According to r²SCAN, Rb$_{2}$InBiBr$_{6}$ [Fm-3m, #225] has a V/N of 40.6 A^3/atom. At the HSE06 level, PtNi$_{2}$CuAl$_{4}$ [P4mm, #99] shows a V/N of 12.8 A^3/atom. At the PBEsol level, Ga$_{2}$AlAs$_{3}$ [Cm, #8] shows a bulk modulus B$_{0}$ of 70 GPa. According to r²SCAN+rVV10, vanadium ditelluride [P6$_{3}$mc, #186] (biaxial ε$_{∥}$ = +0.75%, (0001) plane) (remark: doubtful) has a V/N of 26.5 A^3/atom. In the lab, unstrained VTe2 (C2/m) shows a volume of 24.47 Å³/atom (diffraction). At the r²SCAN+D3(BJ) level, TiHf2TaO8 [C222] (remark: not the ground state) shows a magnetization M of 0.08 μB/atom. According to HISS, Ti$_{3}$NO$_{2}$ [P-3m1, #164] has a V/N of 9.5 A^3/atom. According to PBEsol, Ag7Al [Fmmm] has a near-Fermi-level density of states (DOS, window half-width ≈ 0.2 eV) of 0.283 states/eV per atom. At the MACE-MPA-0 (machine-learned potential) level, Sc4BiS3 [I4/mmm] shows a bulk modulus B$_{0}$ of 78 GPa.